Calculated properties

With r²SCAN fit to orders, Monte Carlo, we obtain for CsTiVF6 in Imma, no. 74 (transition: Curie) a Curie temperature by the fit to orders of 85 K.
Calculations on CuSe2O5 in C2/c with r²SCAN+rVV10 yield a largest atomic moment of 0.64 μB, a magnetisation of 0.00 T and a lead of parallel spins over the best other order of -27 meV per magnetic atom. When it is measured, the ordered moment is 0.52 μB (monoclinic, single crystal, for Cu, 6 K, single-crystal neutron diffraction).
Calculations on BeGaAlO4 in R3m, no. 160 with DFT-HSE06 yield a theoretical band gap of 5.81 eV.
With r²SCAN, from the elastic constants, we obtain for Ba2Cu2ThS5 in C2/m, no. 12 a longitudinal sound speed of a polycrystal of 4.11 km/s, a shear sound speed of a polycrystal of 2.34 km/s and a Debye temperature from the elastic constants of 266 K.
With DFT-PBE, we obtain for ReGaSi in P4/nmm a bulk modulus of 200 GPa.
Calculations on Mg2FeSb2 in I-42d, no. 122 with DFT-r2SCAN yield a net moment of 0.00 μB/atom.
With PBEsol, from the elastic constants, we obtain for Li3Sc3Nb2C4 in P-3m1 a longitudinal sound speed of a polycrystal of 5.40 km/s, a shear sound speed of a polycrystal of 3.05 km/s and a Debye temperature from the elastic constants of 307 K.
With DD-r²SCANH, we obtain for calcium dioxide in C2/c, no. 15 a theoretical band gap of 6.99 eV.
Calculations on Mn2Rh4AlGe in P4/mmm, no. 123 with DFT-r2SCAN yield an energy of formation of -0.75 eV/atom.
With DFT-r2SCAN, we obtain for barium zinc oxide in P3121, no. 152 a density of 5.80 g/cm³, an energy above competing phases of -11 meV/atom and a cohesive energy of 4.56 eV/atom.
With DFT-r2SCAN, we obtain for cesium dititanate in C2/m, no. 12 an energy of formation of -2.90 eV/atom.
Calculations on Na2LiNbO4 in Pc, no. 7 with DFT-r2SCAN yield an energy of formation of -2.46 eV/atom.
With DFT-r2SCAN, we obtain for AgIn3Bi in P4/nmm, no. 129 a volume of 27.1 Å³/atom.
Calculations on vanadium(II) oxide in Cm, no. 8 with r²SCAN+U yield a density of 5.53 g/cm³ and an energy above competing phases of 31 meV/atom. Experimentally, VO (Fm-3m) has a density of 5.758 g/cm³.
Calculations on LiCuNi2O6 in R3, no. 146 with r²SCAN+rVV10 yield a theoretical band gap of 0.50 eV.
Calculations on Ra2NdBiO6 in C2/m with r²SCAN+rVV10 yield a volume of 17.1 Å³/atom.
Calculations on RbPt4Sb2 in Cmmm with DFT-r2SCAN yield a density of 11.07 g/cm³, an energy above competing phases of 19 meV/atom, a cohesive energy of 4.47 eV/atom and a states at Fermi level of 0.41 per eV per atom.
With r²SCAN+rVV10, we obtain for LiMnVO4 in Cmcm, no. 63 a theoretical band gap of 1.74 eV.
Calculations on RbFe2Cl2F5 in P4/mbm, no. 127 with r²SCAN+rVV10 yield a largest atomic moment of 3.93 μB, a magnetisation of 0.00 T and a lead of parallel spins over the best other order of -178 meV per magnetic atom.
With r²SCAN+rVV10, we obtain for KNa2BiF6 in Pmn21, no. 31 a volume of 13.4 Å³/atom.
With DFT-r2SCAN, we obtain for VMn2Sb3 in P6322, no. 182 a volume of 21.6 Å³/atom.
Calculations on magnesium hexafluorostannate in Fm-3m, no. 225 with r²SCAN+rVV10 yield a net moment of 0.00 μB/atom.
Calculations on NaAlGe in P4/nmm, no. 129 with DFT-PBE yield a bulk modulus of 37 GPa.
Calculations on HfONH in Pnma, no. 62 (gap: HSE06, wavelength: 589, thickness: 500) with an independent-particle absorption spectrum (r²SCAN+D4, shifted to HSE06's gap) yield a Abbe number of 35.8.
With DFT-r2SCAN, we obtain for Ag2Se in P212121 a density of 8.11 g/cm³, an energy above competing phases of -60 meV/atom, a cohesive energy of 2.89 eV/atom and a states at Fermi level of 0.02 per eV per atom. When it is measured, the density is 8 g/cm³ and the cohesive energy is 2.91 eV per atom (heats of formation).
With DFT-r2SCAN, we obtain for NpFe2Ge2 in C2/m, no. 12 a largest atomic moment of 3.73 μB, a magnetisation of 0.00 T, a size of the spin polarisation at Fermi level of 0.0 % and a lead of parallel spins over the best other order of -30 meV per magnetic atom.
With DFT-r2SCAN, we obtain for SrFe2S4 in I4/m, no. 87 an energy of formation of -1.07 eV/atom.
With DFT-r2SCAN, we obtain for TlAs2O6 in P-31m a volume of 12.3 Å³/atom.
Calculations on Cr2W2N5 in I4/mmm, no. 139 with DFT-r2SCAN yield a density of 9.92 g/cm³, a cohesive energy of 5.78 eV/atom and a states at Fermi level of 0.141 per eV per atom.
With r²SCAN+rVV10, we obtain for tetragonal TlInTe2 in I4/mcm a bulk modulus of 27 GPa. Measurements on it find a bulk modulus of 19.4 GPa (tetragonal TlSe-type (B37), powder, high-pressure synchrotron XRD).
With r²SCAN+U, we obtain for CaNiMn2O6 in Cmmm, no. 65 a density of 4.97 g/cm³.
Calculations on Mg2Ru5Sn3 in P63/mmc, no. 194 with DFT-r2SCAN yield an energy of formation of -0.03 eV/atom.